| formula | symmetry | case | expt. | method | calculated Eg [eV] |
|---|---|---|---|---|---|
| trigonal PbGe2C | P3m1, no. 156 | under 6 GPa pressure | - | rev-vdW-DF2 | 0.00 |
| orthorhombic La4N2S3 | Pnnm, no. 58 | - | - | HSE06@PBE | 2.11 |
| rhombohedral TiVC2 | R-3m, no. 166 | -3% biaxial strain in (11-20), no Poisson relaxation | - | GGA-PBE | 0.00 |
| rhombohedral K6OBr4 | R-3c, no. 167 | - | - | HSE06@PBE | 3.25 |
| tetragonal ordered Sc0.5In0.5N | P4/mmm, no. 123 | uniaxial strain ∥ [110]: -3%, transverse dimensions constant | - | GW (G₀W₀@PBE) | 1.41 |
| monoclinic Ga2Al2GeO8 | C2/m, no. 12 | - | - | HSE06@PBE | 4.86 |
| FeSi-type RuSi | P213, no. 198 | - | band gap 0.31 eV (activated resistivity) | HSE06@PBE | 0.49 |
| orthorhombic ordered Ge1.5Si1.5N4 | Imm2, no. 44 | uniaxial [100] strain of +1.5% | - | PBE0@PBE | 3.89 |
| In4GaScN6 | Cm | on the lattice of In4GaAlN6 | - | GGA-PBEsol | 1.11 |
| orthorhombic BiSbS2I2 | Pmn21, no. 31 | uniaxial [100] strain of +1.5% | - | r2SCAN+rVV10 | 1.82 |
| tetragonal Fe2Co2PtAu3 | P4mm, no. 99 | - | - | GGA-PBEsol | 0.00 |
| rhombohedral ordered In1.5Al0.5O3 | R3, no. 146 | (0001) biaxial strain, ε = +1.6% | - | HSE06@PBE | 3.33 |